Calculated properties

Within PBEsol, Gd<sub>3</sub>RhZn<sub>2</sub> (space group P4/mmm, no. 123) is found to have a volume of 21.4 Å³/atom. LaMg<sub>2</sub>Si<sub>2</sub> (space group P4/mmm, no. 123) was studied in SCAN+rVV10, where its volume equals 21.4 Å³/atom. Within PET-OMAD-S (machine-learned potential), Al<sub>7</sub>As<sub>4</sub>P<sub>2</sub>Sb (space group R3m, no. 160) is found to have a volume of 22.9 Å³/atom. Within r²SCAN, ordered AlAs<sub>0.25</sub>Sb<sub>0.75</sub> (space group P3m1, no. 156) (uniaxially strained by -1.5% along [0001]) is found to have a volume of 27.6 Å³/atom. Within r²SCAN, Bi<sub>2</sub>K<sub>3</sub>LuO<sub>8</sub> (space group P-3m1, no. 164) is found to have a volume of 17.8 Å³/atom. CaS<sub>3</sub> (space group Aea2, no. 41) was studied in GAM, where its volume equals 23.6 Å³/atom. Within r²SCAN, GeMg<sub>3</sub>O (space group Pm-3m, no. 221) is found to have a volume of 14.8 Å³/atom. TaV2N3 (space group R32) was studied in PBEsol, where its volume equals 9.2 Å³/atom. LaH2I (space group R-3m) was studied in PET-OMAD-S+D3(BJ) (machine-learned potential), where its volume equals 18.8 Å³/atom. BaMgCdGe2 (space group F222) was studied in HISS, where its volume equals 24.6 Å³/atom. Within HSE06, CaSSe<sub>2</sub>Zn<sub>2</sub> (space group I-4m2, no. 119) is found to have a volume of 25.5 Å³/atom. CaCrOS (space group Cmc21) was studied in HISS, where its volume equals 18.2 Å³/atom. Cd<sub>2</sub>Hg<sub>2</sub>Se<sub>5</sub>Zn (space group R3m, no. 160) was studied in PET-OMat-S (machine-learned potential), where its volume equals 29.0 Å³/atom. Within BEEF-vdW, Lu<sub>2</sub>NbO<sub>8</sub>V (space group I-4, no. 82) is found to have a volume of 12.2 Å³/atom. As measured, NbRh3 (Pm-3m) has a volume of 14.43 Å³/atom (diffraction). Within PET-OMat-S (machine-learned potential), NbRh3 (space group Pm-3m) is found to have a volume of 14.8 Å³/atom. Within r2SCAN-L, Ag<sub>3</sub>K<sub>2</sub>NaSb<sub>2</sub> (space group R-3m, no. 166) is found to have a volume of 30.3 Å³/atom. B20 GeRu (space group P2<sub>1</sub>3, no. 198) (uniaxially strained by -1% along [111]) was studied in r²SCAN, where its volume equals 14.2 Å³/atom. MoN<sub>2</sub> (space group P6<sub>3</sub>/mmc, no. 194) (5 GPa) was studied in mBEEF, where its volume equals 9.2 Å³/atom. Within GFN1-xTB (tight binding), Bi<sub>4</sub>SSe<sub>2</sub> (space group R-3m, no. 166) (4.5 GPa) is found to have a volume of 25.3 Å³/atom. Within HSE06, Hg<sub>4</sub>Se<sub>5</sub>Sn (space group I-4, no. 82) is found to have a volume of 31.1 Å³/atom. Within WC, Ag<sub>2</sub>Se<sub>2</sub>Sr (space group P-3m1, no. 164) is found to have a volume of 23.8 Å³/atom. As<sub>4</sub>CdGeSiZn (space group I-4, no. 82) was studied in vdW-DF3-opt2, where its volume equals 23.8 Å³/atom. Experiment gives unstrained B2Sc (P6/mmm) a volume of 10.08 Å³/atom (diffraction). Within r²SCAN, AlB2-type B<sub>2</sub>Sc (space group P6/mmm, no. 191) (uniaxially strained by +1.5% along [0001]) is found to have a volume of 10.2 Å³/atom. CuNiO<sub>2</sub> (space group C2/m, no. 12) was studied in r²SCAN, where its volume equals 10.3 Å³/atom. Ni<sub>2</sub>Sn (space group Fd-3m, no. 227) was studied in SevenNet-0 (machine-learned potential), where its volume equals 14.1 Å³/atom. Within HSE06, B2AsSb (space group R3m) is found to have a volume of 15.7 Å³/atom. Experimentally, unstrained InTe (Fm-3m) has a volume of 29.22 Å³/atom (diffraction). Within r²SCAN, InTe (space group Fm-3m, no. 225) (uniaxially strained by -1% along [111]) is found to have a volume of 30.1 Å³/atom. Within r²SCAN, GaAl6P6As (space group R3m) is found to have a volume of 20.8 Å³/atom. Within LDA, YGaN2 (space group P-4m2) is found to have a volume of 14.1 Å³/atom. Experimentally, CaZrO3 (Pm-3m) has a volume of 12.99 Å³/atom (diffraction). Within MS-B86bl, CaZrO3 (space group R3c) is found to have a volume of 13.6 Å³/atom. inverse spinel O<sub>4</sub>SnZn<sub>2</sub> (space group Imma, no. 74) was studied in PBEsol, where its volume equals 11.6 Å³/atom. Within PET-OMAD-S (machine-learned potential), CdCu (space group P4/mmm, no. 123) is found to have a volume of 15.3 Å³/atom.